Task: estimate the GGA-PBE result for rorisite (CaFCl) (P4/nmm) (remark: without LO-TO splitting).
Answer: highest optical phonon frequency at Γ 329 cm-1

Task: estimate the LDA result for t-Te (-3% axial strain in the [1-100] direction) (remark: without LO-TO splitting).
Answer: highest optical phonon frequency at Γ 124 cm-1
As measured, unstrained Te (hexagonal (trigonal) tellurium, P3121) has a highest zone-centre phonon of 141.1 cm⁻¹ (Raman).